UFe3B2 [P6/mmm], biaxially strained by +1.5% in the (0001) plane by SCAN+rVV10 → V/N 10.4 Å^3/atom [experiment: unstrained UFe3B2 (P6/mmm): volume 11.04 Å³/atom (diffraction)]
Li4WO5 [I4] by AM05 → V/N 9.0 Å^3/atom
Lu2Sc6SbAs7 [Imm2], -1% axial strain in the [010] direction by PET-MAD-S 1.6 (machine-learned potential) → V/N 21.5 Å^3/atom
SiGe5 [P2_1/m] by MACE-MPA-0 (machine-learned potential) → V/N 22.8 Å^3/atom
neptunium dodecaboride [Fm-3m] by LDA → V/N 7.7 Å^3/atom
Zr3NiLiCuAl3 [P-62c], pressurized to 12 GPa by PBEsol → V/N 14.9 Å^3/atom
lead tetrafluoride [C2/c] by rev-vdW-DF2 (remark: doubtful: two programs disagree under rev-vdW-DF2) → V/N 12.6 Å^3/atom [experiment: PbF4 (I4/mmm): volume 14.48 Å³/atom (diffraction)]
Ir5Ni3 [I-4m2], biaxially strained by -0.8% in the (001) plane by r²SCAN → V/N 12.9 Å^3/atom
Be2Si2SbAs3 [C2] by r²SCAN → V/N 20.3 Å^3/atom
Hf4FeZn3 [P4/mmm], moments aligned ferromagnetically by r²SCAN → V/N 17.2 Å^3/atom
potassium niobate [Pm-3m], pressurized to 12 GPa by r²SCAN → V/N 12.1 Å^3/atom [experiment: KNbO3 (P4mm) at ambient pressure: volume 12.98 Å³/atom (diffraction)]
cesium cyanide [R3m] by PBEsol → V/N 24.1 Å^3/atom
InAl3P3N [Pmm2] by rev-vdW-DF2 → V/N 18.8 Å^3/atom
SbIn3O6 [P2_1/m] by r²SCAN → V/N 13.0 Å^3/atom
LaHfSbO6 [P312], biaxially strained by +1% in the (11-20) plane by PBEsol → V/N 14.4 Å^3/atom
La2Ni3MnSi4 [P-4m2] by PET-OMat-S (machine-learned potential) → V/N 16.5 Å^3/atom